First-principles data

Measurements on Mg0.5Zn0.5O (alloy) find a band gap of 4.5 eV (film, metastable solid solution). According to PBEsol+D3, a (11-20) slab of rhombohedral ordered Mg0.5Zn0.5O (No. 160) (film thickness 6.5 Å) has a theoretical band gap of 2.1 eV. When ZnS0.5Te0.5 (alloy) is measured, the band gap is 2.36 eV. At the HSE06@PBE level, Zn2STe (R3m) shows a theoretical band gap of 1.1 eV. Experiment gives bulk AlN (P63mc) a band gap of 6.3 eV (direct). According to GGA-PBE, the (110) surface of AlN (Fm-3m) (4.3 Å film) has a theoretical band gap of 0.0 eV. According to HSE, a two-dimensional structure of rhombohedral Sb2Se2Te (No. 166) (2-layer-thick film) (remark: doubtful: the k-points may have missed a band edge, or a crossing of bands) has a theoretical band gap of 0.9 eV. According to HSE06@PBE, a slab model of the (100) surface of silica (thickness ≈ 13 Å, S substituted for the outermost O) has a theoretical band gap of 1.6 eV. Experiment gives NiS (hexagonal NiAs-type, low-temperature phase, P63/mmc) a band gap of 0.15 eV (single crystal, optical reflectivity). At the GGA-PBE level, cubic nickel(II) sulfide (No. 225) shows a theoretical band gap of 0.0 eV. At the r²SCAN level, a (010) slab of orthorhombic HfN3TiV (No. 44) (film thickness 8.7 Å) shows a theoretical band gap of 0.0 eV. According to GGA-PBEsol, a (100) slab of tetragonal tantalum arsenide (No. 109) (film thickness 8.6 Å) has a theoretical band gap of 0.0 eV. At the AM05 level, monoclinic Cu2NiSn (No. 11) shows a theoretical band gap of 0.0 eV. According to DFT-LDA, orthorhombic AgAu2 (No. 71) has a theoretical band gap of 0.0 eV. According to GGA-PBEsol, monoclinic Hf3S4 (No. 12) has a theoretical band gap of 0.0 eV. In experiments on CuO2Y (phase not stated), the optical gap is 3.5 eV. According to GGA-PBEsol, delafossite CuO2Y (No. 166) has a theoretical band gap of 2.6 eV.